First-principles data

## CuGe2As3 (Cc), at 1 GPa
DFT (PBEsol) results
V/N: 21.7 Å^3/atom

## Pb3Cl4Br2 (P-3m1)
DFT (PBEsol) results
V/N: 29.1 Å^3/atom

## TiMoAs (P-62m)
r2SCAN meta-GGA results
V/N: 15.5 Å^3/atom

## Ba2CuH6 (I4/mmm)
OFR2 results
V/N: 12.8 Å^3/atom

## WNb2S4Se2 (P3m1), (0001)-plane biaxial strain: +4.5%
rev-vdW-DF2 results
V/N: 21.7 Å^3/atom

## Ni2Cu4Al7Sn (Pm)
r2SCAN meta-GGA results
V/N: 14.2 Å^3/atom

## LaAg2SbO2Se2 (P4mm)
SevenNet-0 (machine-learned potential) results
V/N: 19.9 Å^3/atom

## wurtzite-stannite copper cadmium germanium sulfide (Pmn21), (010)-plane biaxial strain: -1%
PET-MAD-S 1.6 (machine-learned potential) results
V/N: 19.6 Å^3/atom
experiment: unstrained Cu2CdGeS4 (Pmn21): volume = 19.85 Å³/atom (diffraction)